{"compound": "half-Heusler NbFeSb", "method": "r2SCAN", "C33 [GPa]": 342, "C44 [GPa]": 71.8, "C66 [GPa]": 71.8}
{"compound": "FeSO4", "space_group": "Pnma", "method": "r²SCANh", "average volume per atom [A^3/atom]": 11.8, "observed": "volume 11.81 Å³/atom (293 K, diffraction)"}
{"compound": "tiemannite (HgSe)", "method": "vdW-DF2", "average volume per atom [A^3/atom]": 34.1, "observed": "volume 27.98 Å³/atom (diffraction)"}
{"compound": "1T-TiS2", "method": "r²SCAN+D3", "unit cell dimension a [Å]": 3.404, "lattice parameter c [Å]": 5.698, "observed": "a = 3.407, c = 5.695 Å (C6 (CdI2 type), 298 K, near-stoichiometric, slightly Ti-rich)"}
{"compound": "LiZnN", "space_group": "F-43m", "method": "r²SCAN+D4", "formation energy [eV/atom]": -0.43, "observed": "formation enthalpy -137 kJ/mol (powder, high-temperature oxide melt drop solution calorimetry)"}
{"compound": "hausmannite (Mn3O4)", "method": "RPBE", "spin moment of manganese [Bohr magnetons]": 3.84, "observed": "ordered moment 4.65 μB (for Mn, the largest, on the Mn²⁺ site, at 4.2 K, by neutron diffraction)"}
{"compound": "EuIG (Eu3Fe5O12)", "method": "HSE06+D3", "spin moment of europium [Bohr magnetons]": 5.92, "spin moment of iron [Bohr magnetons]": 4.01}
{"compound": "Ni1 Si3 Y1", "space_group": "Cmmm", "method": "PBEsol", "average volume per atom [A^3/atom]": 15.9, "observed": "Ni1 Si3 Y1 (Amm2): volume 16.59 Å³/atom (diffraction)"}
{"compound": "Cr2O3", "space_group": "R-3c", "method": "r²SCAN+U", "B0 [GPa]": 233, "observed": "bulk modulus 238 GPa (corundum type, Birch-Murnaghan fit, K' fixed at 4)"}
{"compound": "Cl4 Ti1", "space_group": "P21/c", "method": "r²SCAN-L", "formation energy [eV/atom]": -1.79}
{"compound": "Ca1 O6 V2", "space_group": "C2/m", "method": "B3LYP", "remark": "it relaxed far from the starting structure", "average volume per atom [A^3/atom]": 15.6}
{"compound": "huntite-type GdFe3(BO3)4", "method": "vdW-DF3-opt2", "remark": "in its own antiferromagnetic order", "net spin moment [μB per atom]": 0.00}
{"compound": "anatase (TiO2)", "method": "B3LYP", "calculated smallest valence-to-conduction band separation at the same k-point [eV]": 4.23, "observed": "smallest direct gap 3.5 eV (anatase)"}
{"compound": "Bi1 O12 Pb3 V3", "space_group": "Cc", "system": "single point on the r2SCAN geometry", "method": "r²SCAN0", "calculated energy gap [eV]": 4.67}
{"compound": "tetragonal KN3", "space_group": "I4/mcm", "method": "HSE06", "formation energy [eV/atom]": -0.06, "observed": "formation enthalpy -0.33 kcal/mol"}
{"compound": "AlSb", "space_group": "F-43m", "method": "PBEsol", "formation energy [eV/atom]": -0.12, "observed": "formation enthalpy -50.2 kJ/mol (zincblende, 300 K)"}